1. Li2Au2SeS (C2/m, monoclinic), (010) plane strained biaxially by +0.5%: HSE06 (remark: doubtful: two programs disagree under PBEsol) computed Eg 1.90 eV
2. Sc8BiSbTe6 (Fmm2, orthorhombic), uniaxial strain ∥ [010]: +2%: HSE06 computed Eg 0.00 eV
3. PdAuSn (F-43m, cubic): HSE06 computed Eg 0.00 eV
4. LiCa2AgCl6 (R3, rhombohedral), at a pressure of 1.5 GPa: PBEsol computed Eg 3.73 eV
5. GaAl3N2As2 (Cm, monoclinic), (010) plane strained biaxially by -0.5%: HSE06 computed Eg 0.45 eV
6. NbW4CrN6 (P-6m2, hexagonal), treated as non-magnetic: r2SCAN computed Eg 0.00 eV
7. LaY2ScP4 (Imma, orthorhombic): HSE06 computed Eg 0.00 eV
8. TlSe-type InGaSe2, uniaxial strain ∥ [110]: +1.6%: HISS computed Eg 0.37 eV
9. Ge5Se3Te2 (C2/m), at 1.5 GPa: PBEsol computed Eg 0.00 eV
10. ε-Fe2N-type W2C, uniaxially strained by +1.6% along [0001], zero transverse strain: HSE06 computed Eg 0.00 eV; vs experimental value: unstrained W2C (orthorhombic, Pbcn): band gap 0 eV (metallic, no gap)
11. AuBiOSe (P4/nmm, tetragonal): HSE06 computed Eg 0.63 eV
12. La2YBiTe2 (Imm2, orthorhombic), uniaxial strain ∥ [001]: -2.4%: r2SCAN+SOC computed Eg 0.00 eV
13. Pb4Cd2O4BrCl3 (P1, triclinic), (010) plane strained biaxially by -1.5%: r2SCAN+rVV10 computed Eg 2.72 eV
14. In2B4PSb5 (P3m1, trigonal), under biaxial strain of +1.5% in the (0001) plane, other dimensions fixed: HSE06 computed Eg 0.00 eV
15. Ru3Ni2Cu (P4mm, tetragonal), (001) plane strained biaxially by -0.75%: LDA computed Eg 0.00 eV
16. NbNiSi3 (Cmmm, orthorhombic): PBEsol computed Eg 0.00 eV
17. NaLiPb2Cl6 (R3, rhombohedral): DD-RSH-CAM computed Eg 5.76 eV
18. Rh4Ir2In2BC (I4/mmm, tetragonal), same cell size and shape as Rh4Ni2In2BC: HSE06 computed Eg 0.00 eV
19. TeO2 (P42/mbc, tetragonal): r2SCAN+D3(BJ) (remark: doubtful: two programs disagree under rev-vdW-DF2) computed Eg 3.90 eV; vs experimental value: TeO2 (P41212): optical gap 3.5 eV
20. YbCo2Ga2 (I4/mmm), -3% biaxial strain in the (001) plane, other dimensions held: MN12-SX (remark: 4f levels left out) computed Eg 0.00 eV
21. Cd3Zn4Te7 (Cm, monoclinic): HSE06 computed Eg 1.81 eV
22. KLiSe (P4/nmm): WC computed Eg 2.60 eV
23. orthorhombic perovskite CdTiO3 (Pnma, orthorhombic): mBEEF computed Eg 2.66 eV; vs experimental value: band gap 2.8 eV (powder, diffuse reflectance)
24. cubic BaTiO3 (Pm-3m): PBEsol+U computed Eg 1.79 eV; vs experimental value: band gap 3.41 eV (thermal gap from high-temperature equilibrium conductivity (above 600 C), conductivity minimum vs PO2)